Calculated properties

Within PBEsol+DMFT at 600 K with J = 0.2 eV, paramagnetic, Cs3Ru2O8 (R-3m, No. 166) (j: 0.2, double counting: following, kelvin: 600) is found to have a charge gap of the paramagnetic DMFT solution of 0.0 eV, a largest screened local moment along one axis from paramagnetic DMFT of 0.7 μB and a maximum root-mean-square z component of the instantaneous local moment in DMFT of 1.66 μB.

Rb2S (P-62m) was studied in DFT-HSE06, where its computed VBM–CBM gap equals 2.85 eV.

MnThF6 (Cmmm, No. 65) was studied in DFT-HSE06, where its computed VBM–CBM gap equals 7.23 eV.

Within r2SCAN+U, FeVO3 (Pna21, No. 33) is found to have a D_calc of 5.22 g/cm^3 and a signed distance to the hull of all other phases (positive above) of 85 meV/atom.

When MnSb2O6 (P-31m) is measured, the volume is 12.16 Å³/atom (298 K, diffraction). manganese antimonate (P-31m, No. 162) was studied in DFT-PBE, where its volume per atom equals 12.6 A^3/atom.

Li2Ir (P-3m1) was studied in DFT-r2SCAN, where its modulus of elasticity in shear equals 26 GPa and its Young modulus equals 71 GPa.

Na2WTcO6 (P21/m, No. 11) was studied in DFT-r2SCAN, where its D_calc equals 6.27 g/cm^3, its signed distance to the hull of all other phases (positive above) equals 19 meV/atom and its atomization energy per atom equals 5.46 eV per atom.

Within DFT-r2SCAN, Rh5Ga2Sn (Pbam) (remark: the crystal is unstable) is found to have an energy required to release solid Ga of 0.76 eV per atom.

Within r2SCAN+rVV10, Ba2AsI (R-3m) is found to have an E_f of -1.76 eV per atom.

In experiments on Ba3SiS5 (Pnma), the volume is 27.44 Å³/atom (diffraction). Ba3SiS5 (I4/mcm, No. 140) was studied in DFT-PBE, where its volume per atom equals 27.3 A^3/atom.

Within rev-vdW-DF2, Th2SeS3 (P21/m, No. 11) is found to have a magnetization M of 0.00 Bohr magnetons per atom.

Within DFT-r2SCAN, LiHfSe2 (P63/mmc, No. 194) is found to have a volume per atom of 19.8 A^3/atom.

Within r2SCAN+U, KNa2Ni3O6 (Cm, No. 8) is found to have a computed direct gap Eg^dir of 0.99 eV.

Within DFT-r2SCAN, YCu3Al4O12 (Ia-3) is found to have a volume per atom of 10.7 A^3/atom.

Within r2SCAN with spin-orbit coupling, Cs2NiSb2 (Cmcm, No. 63) is found to have a VBM spin splitting (r2SCAN) of 0.000 meV, an αR (VBM, r2SCAN) of 0.00 eV Å, a CB-edge spin splitting Δc from r2SCAN of 0.000 meV, a r²SCAN conduction-band-edge Rashba constant of 0.00 eV Å and a valley splitting Δv of the valence band edge at the r²SCAN level of 0.000 meV.

Li2Cu5S5 (P3m1, No. 156) was studied in DFT-r2SCAN, where its E_f equals -0.50 eV per atom.